Computed values

r2SCAN+rVV10 run on LiMgH3 (R3c) finished: E_f = -0.35 eV/atom
r²SCAN run on ordered Zr1.5Ti0.5PbN (P3m1) finished: E_f = -1.08 eV/atom
HSE06 run on stetindite (cerium(IV) orthosilicate) finished: E_f = -3.18 eV/atom; vs experimental value: formation enthalpy = -1972 kJ/mol (powder, 298 K, oxide melt solution calorimetry)
r2SCAN+rVV10 run on wurtzite GaAs (P63mc) finished: E_f = -0.43 eV/atom; vs experimental value: GaAs (F-43m): formation enthalpy = -17 kcal/mol (298 K)
r²SCAN run on PdCuS2 (Pmna) finished: E_f = -0.34 eV/atom
r²SCAN run on ZnMg2O3 (P-3m1) finished: E_f = -2.49 eV/atom
r2SCAN+U run on Sn2Ni5Li5O12 (C2) finished: E_f = -1.72 eV/atom
r²SCAN run on CsCl-type OsTi finished: E_f = -0.81 eV/atom